Computed values

Calculations on beryllium selenide (P4₂/mnm, tetragonal) (-1% strain applied along the [001] axis) with DFT-r2SCAN yield an a-axis length of 6.290 Å, a c of 3.633 Å, a density of 4.066 g/cm3, a nearest-neighbor distance averaged over all atoms of 2.206 Å, a shortest Se–X distance (X in the first shell) of 2.206 Å and a distance from Se to its farthest first-shell neighbor of 2.263 Å. In the lab, unstrained BeSe (sphalerite, F-43m) shows a density of 4.315 g/cm³.
Calculations on chalcopyrite cadmium silicon diphosphide (2 GPa) with DFT-r2SCAN yield an a-axis length of 5.654 Å, a c of 10.38 Å, a density of 4.053 g/cm3, a nearest-neighbor distance averaged over all atoms of 2.315 Å, a shortest Si–X distance (X in the first shell) of 2.237 Å and a distance from Si to its farthest first-shell neighbor of 2.237 Å. Experimentally, CdSiP2 (I-42d) at ambient pressure has a = 5.678 Å. Experimentally, CdSiP2 (chalcopyrite, I-42d) at ambient pressure has a density of 4 g/cm³.
Calculations on Cs₂SrMg₂S₄ (C2/m, monoclinic) with DFT-r2SCAN yield an a-axis length of 16.32 Å, a b-axis length of 4.252 Å, a c of 8.202 Å, a density of 3.275 g/cm3, a nearest-neighbor distance averaged over all atoms of 2.741 Å and a β (conventional cell) of 109.1 degrees.
Calculations on HfTiV₂Ge₂ (I4mm, tetragonal) with DFT-r2SCAN yield an a-axis length of 3.655 Å, a c of 14.15 Å, a density of 8.318 g/cm3, a nearest-neighbor distance averaged over all atoms of 2.617 Å and an average distance d_avg from Ti to the 5 nearest atoms of 2.676 Å.
With DFT-r2SCAN, we obtain for Mg₄ZnO₅ (I4/m, tetragonal) an a-axis length of 6.663 Å, a c of 4.208 Å, a density of 4.313 g/cm3 and a nearest-neighbor distance averaged over all atoms of 2.088 Å.
Calculations on AuCuGa2O4 (P-6m2) (at 8 GPa) with DFT-HSE06 yield an a-axis length of 2.944 Å, a c of 11.75 Å, a density of 8.734 g/cm3, a nearest-neighbor distance averaged over all atoms of 1.927 Å, a shortest O–X distance (X in the first shell) of 1.831 Å and a distance from O to its farthest first-shell neighbor of 2.058 Å.
With DFT-HSE06, we obtain for CdHgS₂ (P4̄m2, tetragonal) (4 GPa) an a-axis length of 4.099 Å, a c of 11.55 Å, a density of 6.454 g/cm3, a nearest-neighbor distance averaged over all atoms of 2.505 Å, a shortest Cd–X distance (X in the first shell) of 2.499 Å and a distance from Cd to its farthest first-shell neighbor of 2.500 Å.
Calculations on β-elemental tin (I4₁/amd, tetragonal) ((110) biaxial strain, ε = +1%) with DFT-r2SCAN yield an a-axis length of 5.877 Å, a c of 3.238 Å, a density of 7.052 g/cm3, a nearest-neighbor distance averaged over all atoms of 3.048 Å, a shortest Sn–X distance (X in the first shell) of 3.048 Å and a distance from Sn to its farthest first-shell neighbor of 3.238 Å. Experimentally, unstrained Sn (β (tetragonal), I41/amd) has a = 5.832, c = 3.182 Å. Experimentally, unstrained Sn (β (white), I41/amd) has a density of 7.31 g/cm³ (293 K).
With DFT-r2SCAN, we obtain for Li₂InGaS₄ (I4̄, tetragonal) (8 GPa) an a-axis length of 5.341 Å, a c of 10.48 Å, a density of 3.629 g/cm3, a nearest-neighbor distance averaged over all atoms of 2.268 Å and a S-site bond length averaged over the 4 nearest neighbours of 2.300 Å.
With DFT-r2SCAN, we obtain for scandium dioxide (P1̄, triclinic) (+2% strain applied along the [001] axis) an a-axis length of 3.462 Å, a b-axis length of 5.228 Å, a c of 6.197 Å, a density of 3.866 g/cm3, a nearest-neighbor distance averaged over all atoms of 1.908 Å and a shortest Sc–X distance (X in the first shell) of 2.036 Å.
With r²SCAN+D3(BJ), we obtain for Pt₅S₃Se₅Te₂ (P3m1, trigonal) (6 GPa) an a-axis length of 3.722 Å, a c of 23.49 Å, a density of 10.15 g/cm3, a nearest-neighbor distance averaged over all atoms of 2.487 Å, a shortest S–X distance (X in the first shell) of 2.428 Å and a distance from S to its farthest first-shell neighbor of 2.430 Å.
With DFT-HSE06, we obtain for Be₃MgSeTe₃ (R3m, rhombohedral) (-0.8% strain applied along the [0001] axis) an a-axis length of 4.020 Å, a c of 40.05 Å, a density of 4.561 g/cm3, a nearest-neighbor distance averaged over all atoms of 2.398 Å, a shortest Mg–X distance (X in the first shell) of 2.662 Å and a distance from Mg to its farthest first-shell neighbor of 2.770 Å.
Calculations on Ga4Al4TeSe7 (P3m1) (-2% uniaxial strain along [11-20]) with r²SCAN+D3(BJ) yield an a-axis length of 3.785 Å, a c of 32.81 Å, a density of 4.409 g/cm3, a nearest-neighbor distance averaged over all atoms of 2.452 Å, a shortest Ga–X distance (X in the first shell) of 2.418 Å and a distance from Ga to its farthest first-shell neighbor of 2.584 Å.
With DFT-HSE06, we obtain for BiAlF₆ (R3̄, rhombohedral) (16 GPa) an a-axis length of 4.755 Å, a c of 13.52 Å, a density of 6.583 g/cm3, a nearest-neighbor distance averaged over all atoms of 1.824 Å, a shortest Bi–X distance (X in the first shell) of 2.237 Å and a distance from Bi to its farthest first-shell neighbor of 2.237 Å.
Calculations on Ba2AuO2I (R-3m) with DFT-r2SCAN yield an a-axis length of 4.379 Å, a c of 31.24 Å, a density of 6.054 g/cm3 and a nearest-neighbor distance averaged over all atoms of 2.475 Å.
With DFT-r2SCAN, we obtain for BeZn₂CdSeTe₃ (Pm, monoclinic) an a-axis length of 7.377 Å, a b-axis length of 4.220 Å, a c of 7.396 Å, a density of 5.475 g/cm3, a nearest-neighbor distance averaged over all atoms of 2.491 Å and a β (conventional cell) of 109.9 degrees.
Calculations on GaAl₂P₂As (P3m1, trigonal) with DFT-r2SCAN yield an a-axis length of 3.914 Å, a c of 9.581 Å, a density of 3.404 g/cm3, a nearest-neighbor distance averaged over all atoms of 2.380 Å, a shortest P–X distance (X in the first shell) of 2.367 Å and a distance from P to its farthest first-shell neighbor of 2.387 Å.
With DFT-PBEsol, we obtain for GaBNP (P3m1) (-3.6% biaxial strain in the (0001) plane) an a-axis length of 3.064 Å, a c of 5.397 Å, a density of 4.750 g/cm3, a nearest-neighbor distance averaged over all atoms of 1.744 Å, a shortest N–X distance (X in the first shell) of 1.567 Å and a distance from N to its farthest first-shell neighbor of 1.567 Å.
With DFT-PBEsol, we obtain for MgCu₂Al (C2/m, monoclinic) an a-axis length of 6.028 Å, a b-axis length of 6.004 Å, a c of 3.033 Å, a density of 5.395 g/cm3, a nearest-neighbor distance averaged over all atoms of 2.612 Å and an average distance d_avg from Al to the 12 nearest atoms of 2.744 Å.
Calculations on MgZnSe₂ (R3m, rhombohedral) with DFT-r2SCAN yield an a-axis length of 4.099 Å, a c of 20.15 Å, a density of 4.207 g/cm3 and a nearest-neighbor distance averaged over all atoms of 2.483 Å.
Calculations on Si2CGe (Pmm2) (-0.75% uniaxial strain along [010]) with DFT-PBEsol (remark: doubtful: the k-mesh, or the interpolation on it, may be too coarse) yield an a-axis length of 3.377 Å, a b-axis length of 3.543 Å, a c of 5.124 Å, a shortest Ge–X distance (X in the first shell) of 2.075 Å, a distance from Ge to its farthest first-shell neighbor of 2.334 Å and a mean lateral strain ε_lat of 0.236 %.
Calculations on vanadium(IV) oxide(R) with DFT-r2SCAN yield an a-axis length of 4.540 Å, a c of 2.830 Å, a density of 4.721 g/cm3, a nearest-neighbor distance averaged over all atoms of 1.910 Å, a shortest V–X distance (X in the first shell) of 1.910 Å and a distance from V to its farthest first-shell neighbor of 1.928 Å. Measurements on it find a = 4.54 Å (rutile, X-ray diffraction) and a density of 4.65 g/cm³ (C4 (rutile type)).
With DFT-r2SCAN, we obtain for 21R-carborundum an a-axis length of 3.079 Å, a c of 52.87 Å, a density of 3.222 g/cm3, a nearest-neighbor distance averaged over all atoms of 1.885 Å, a shortest Si–X distance (X in the first shell) of 1.884 Å and a distance from Si to its farthest first-shell neighbor of 1.893 Å. In the lab, it shows a = 3.08, c = 52.89 Å (21R). In the lab, SiC (4H, P63mc) shows a density of 3.2 g/cm³.
With DFT-r2SCAN, we obtain for Al2BP3 (P3m1) (at 6 GPa) an a-axis length of 3.579 Å, a c of 9.008 Å, a density of 2.621 g/cm3, a nearest-neighbor distance averaged over all atoms of 2.139 Å, a shortest P–X distance (X in the first shell) of 1.950 Å and a distance from P to its farthest first-shell neighbor of 2.325 Å.
With DFT-r2SCAN, we obtain for PtPdSi₄ (P4/mmm, tetragonal) (15 GPa) an a-axis length of 4.106 Å, a c of 5.231 Å, a density of 7.791 g/cm3, a nearest-neighbor distance averaged over all atoms of 2.428 Å, a shortest Si–X distance (X in the first shell) of 2.425 Å and a distance from Si to its farthest first-shell neighbor of 2.904 Å.
Calculations on InGeTe3 (P-31m) with r²SCAN+D3(BJ) yield an a-axis length of 7.144 Å, a c of 7.227 Å, a density of 5.928 g/cm3, a nearest-neighbor distance averaged over all atoms of 2.628 Å and an average distance d_avg from Ge to the 4 nearest atoms of 2.532 Å.
Calculations on 4H-zinc monosulfide (+1.6% strain applied along the [0001] axis) with DFT-r2SCAN yield an a-axis length of 3.793 Å, a c of 12.66 Å, a density of 4.102 g/cm3, a nearest-neighbor distance averaged over all atoms of 2.337 Å, a shortest Zn–X distance (X in the first shell) of 2.336 Å and a distance from Zn to its farthest first-shell neighbor of 2.353 Å. Experiment gives unstrained ZnS (4H, P63mc) a = 3.81, c = 12.46 Å. Experiment gives unstrained ZnS (hexagonal, P63mc) a density of 3980 kg/m³ (298 K).
Calculations on BaMg₂PtAu (I4mm, tetragonal) with DFT-r2SCAN yield an a-axis length of 4.410 Å, a c of 12.29 Å, a density of 8.033 g/cm3 and a nearest-neighbor distance averaged over all atoms of 2.861 Å.
Calculations on ZrNi₄Ga (F4̄3m, cubic) with DFT-r2SCAN yield an a-axis length of 6.731 Å, a density of 8.620 g/cm3, a nearest-neighbor distance averaged over all atoms of 2.509 Å and an average distance d_avg from Ni to the 6 nearest atoms of 2.380 Å.
Calculations on CrPt₂Ni (P4/mmm, tetragonal) with DFT-r2SCAN yield an a-axis length of 3.844 Å, a c of 3.696 Å, a density of 15.23 g/cm3, a nearest-neighbor distance averaged over all atoms of 2.666 Å and an average distance d_avg from Ni to the 12 nearest atoms of 2.684 Å.
With DFT-r2SCAN, we obtain for silicon(IV) oxide (C222₁, orthorhombic) an a-axis length of 4.937 Å, a b-axis length of 8.820 Å, a c of 8.216 Å, a density of 2.231 g/cm3, a nearest-neighbor distance averaged over all atoms of 1.607 Å and a shortest O–X distance (X in the first shell) of 1.602 Å. Measurements on it find a = 5.034, b = 8.755, c = 8.212 Å (diffraction, on the paper's own axes) and a density of 2.26 g/cm³ (α-tridymite, natural mineral).
With DFT-r2SCAN, we obtain for Hf₅Zn (P4/mmm, tetragonal) an a-axis length of 3.183 Å, a c of 12.43 Å, a density of 12.63 g/cm3, a nearest-neighbor distance averaged over all atoms of 3.010 Å and an average distance d_avg from Zn to the 12 nearest atoms of 2.985 Å.